MgZn3Se2Te2 in Cm, P substituting for Te (next to 2 Mg and 2 Zn), 25% P / r2SCAN+D3(BJ)-ATM / calculated width of the largest electronic gap close to E_F 1.135 eV / calculated E_LUMO − E_HOMO 0.000 eV
Al3BN2P2 in P-4m2, neutral nitrogen vacancy, calculated in a cell of 64 atoms / DD-r2SCANH / calculated width of the largest electronic gap close to E_F 0.937 eV / calculated E_LUMO − E_HOMO 0.937 eV / total magnetic moment per cell 1 μ_B
Hf2RuPdBi2 in Fdd2, Pt substituting for Pd, 1 in 4 / hybrid DFT (HSE06) / calculated width of the largest electronic gap close to E_F 0.565 eV / calculated E_LUMO − E_HOMO 0.565 eV
Mg3V2O8 (magnesium orthovanadate) in Cmce, substitutional hafnium on the vanadium site, 1/4 substitution / DFT-PBEsol / calculated width of the largest electronic gap close to E_F 3.047 eV / calculated E_LUMO − E_HOMO 0.000 eV; vs measured: undoped Mg3V2O8 (Cmce): optical gap = 3.85 eV (fundamental absorption boundary, optical absorption)
In2AlP3 in C2, Sn substituting for In (site 2 of 3), 1 in 16 / DFT (LDA) / calculated width of the largest electronic gap close to E_F 1.179 eV / calculated E_LUMO − E_HOMO 0.000 eV
alpha-ferrous sulfate, neutral iron-on-sulfur antisite defect, calculated in a cell of 36 atoms / HISS (remark: doubtful: the result may owe much to the strain of another method's geometry) / calculated width of the largest electronic gap close to E_F 1.343 eV / calculated E_LUMO − E_HOMO 0.368 eV
Ga2In4PAs5 in C2, neutral gallium vacancy, calculated in a cell of 36 atoms / hybrid DFT (HSE06) / calculated width of the largest electronic gap close to E_F 0.531 eV / calculated E_LUMO − E_HOMO 0.000 eV
MgCa2BaSe4 in Cmcm, substitutional iodine on the selenium site (next to 2 Mg), 12.5% I-doped / WC / calculated width of the largest electronic gap close to E_F 2.107 eV / calculated E_LUMO − E_HOMO 0.000 eV
B8N3P4As in Pmm2 / DD-r2SCANH / calculated width of the largest electronic gap close to E_F 1.492 eV / calculated E_LUMO − E_HOMO 1.492 eV
Al6C3N2 in R-3m, substitutional rhenium on the aluminum site (next to 1 N), 1/24 substitution / DFT (r2SCAN) / calculated width of the largest electronic gap close to E_F 0.360 eV / calculated E_LUMO − E_HOMO 0.000 eV
AuCrF6 in R-3, neutral interstitial fluorine, calculated in a cell of 32 atoms / hybrid DFT (HSE06) / calculated width of the largest electronic gap close to E_F 0.507 eV / calculated E_LUMO − E_HOMO 0.496 eV / total magnetic moment per cell 7 μ_B / maximum local spin moment 2.468 μ_B
Mg5P8 in C2/m, substitutional scandium on the magnesium site (site 3 of 3), 1/10 substitution / hybrid DFT (HSE06) / calculated width of the largest electronic gap close to E_F 1.138 eV / calculated E_LUMO − E_HOMO 0.000 eV
ZnMg7O8 in Cm, neutral magnesium vacancy (site 6 of 7), calculated in a cell of 32 atoms / B1WC / calculated width of the largest electronic gap close to E_F 2.412 eV / calculated E_LUMO − E_HOMO 1.245 eV / total magnetic moment per cell 2 μ_B / maximum local spin moment 0.544 μ_B
hexagonal GaYO3 in P63cm, substitutional zinc on the gallium site, 1/6 substitution / DFT-PBEsol / calculated width of the largest electronic gap close to E_F 2.839 eV / calculated E_LUMO − E_HOMO 0.193 eV
ZrSe3 (zirconium triselenide) in P21/m / DFT (LDA) / calculated width of the largest electronic gap close to E_F 0.215 eV / calculated E_LUMO − E_HOMO 0.215 eV; vs measured: optical gap = 1.2 eV (ZrSe3 type, optical absorption)
niobium trisulfide-I in P-1, substitutional tantalum on the niobium site (site 1 of 2), 1/8 substitution / DD-r2SCANH / calculated width of the largest electronic gap close to E_F 1.043 eV / calculated E_LUMO − E_HOMO 1.043 eV; vs measured: undoped NbS3 (P-1): band gap = 1.0 eV (photoconduction edge)
AlIn4As4Sb in I-4m2, neutral indium-on-arsenic antisite defect (next to 4 In), calculated in a cell of 30 atoms / hybrid DFT (HSE06) / calculated width of the largest electronic gap close to E_F 0.260 eV / calculated E_LUMO − E_HOMO 0.000 eV
SrLaCuTe3 in P-1, neutral La-on-Sr antisite, 36-atom cell / DFT-PBEsol / calculated width of the largest electronic gap close to E_F 0.341 eV / calculated E_LUMO − E_HOMO 0.000 eV
Ga2HgSe2Te2 in C2, substitutional antimony on the tellurium site, 1/10 substitution / DFT (r2SCAN) / calculated width of the largest electronic gap close to E_F 0.384 eV / calculated E_LUMO − E_HOMO 0.384 eV
In4CdP4S in R3m, substitutional aluminum on the indium site (site 4 of 4), 1/16 substitution / evGW0@PBEsol / calculated width of the largest electronic gap close to E_F 1.246 eV / calculated E_LUMO − E_HOMO 1.246 eV
LaYO3 (lanthanum yttrium oxide) in P-6m2, neutral yttrium vacancy, calculated in a cell of 30 atoms / hybrid DFT (HSE06) / calculated width of the largest electronic gap close to E_F 3.074 eV / calculated E_LUMO − E_HOMO 0.000 eV / total magnetic moment per cell 3 μ_B / maximum local spin moment 0.355 μ_B
Sb4Te3 in R-3m / PBE0 (remark: doubtful) / calculated width of the largest electronic gap close to E_F 0.628 eV / calculated E_LUMO − E_HOMO 0.628 eV
Al10Ge2O19 in Cmc21 / hybrid DFT (HSE06) / calculated width of the largest electronic gap close to E_F 4.195 eV / calculated E_LUMO − E_HOMO 4.195 eV
Sc4C3 in I-43d, substitutional strontium on the scandium site, 1/16 substitution / SCAN / calculated width of the largest electronic gap close to E_F 0.687 eV / calculated E_LUMO − E_HOMO 0.000 eV
PtAg3F7 in Cm, neutral silver vacancy (3-fold site), calculated in a cell of 33 atoms / DD-r2SCANH / calculated width of the largest electronic gap close to E_F 2.659 eV / calculated E_LUMO − E_HOMO 1.598 eV / total magnetic moment per cell 1 μ_B / maximum local spin moment 0.485 μ_B
Ga7P4As2Sb in Cm / hybrid DFT (HSE06) / calculated width of the largest electronic gap close to E_F 0.610 eV / calculated E_LUMO − E_HOMO 0.610 eV
Zn2CdMg3O6 in Pmm2 / CAM-B3LYP / calculated width of the largest electronic gap close to E_F 5.812 eV / calculated E_LUMO − E_HOMO 5.812 eV
Zn2SSe in Pm, substitutional nitrogen on the selenium site (site 2 of 4), 1/8 substitution / TASK / calculated width of the largest electronic gap close to E_F 3.023 eV / calculated E_LUMO − E_HOMO 0.000 eV
Ga3InSe4 in P63mc, substitutional sulfur on the selenium site (site 4 of 4), 1/24 substitution / HSEsol+SOC / calculated width of the largest electronic gap close to E_F 1.421 eV / calculated E_LUMO − E_HOMO 1.421 eV
Al3ScN4 in P3m1, substitutional silicon on the aluminum site (site 4 of 6), 1/18 substitution / HSE12s (remark: doubtful: the moment doesn't fit the electron count, so bands are partly filled on this k-mesh) / calculated width of the largest electronic gap close to E_F 3.877 eV / calculated E_LUMO − E_HOMO 0.000 eV / total magnetic moment per cell 0.556 μ_B / maximum local spin moment 0.112 μ_B
AlGaO3 in Cm, neutral aluminum vacancy (site 3 of 3), calculated in a cell of 30 atoms / DFT (r2SCAN) / calculated width of the largest electronic gap close to E_F 2.816 eV / calculated E_LUMO − E_HOMO 0.138 eV; vs measured: AlGaO3 (alloy, R-3c): band gap = 6.45 eV (film, XPS energy-loss onset)
FeGa3 (iron trigallide) in P42/mnm / DD-RSH-CAM / calculated width of the largest electronic gap close to E_F 0.735 eV / calculated E_LUMO − E_HOMO 0.735 eV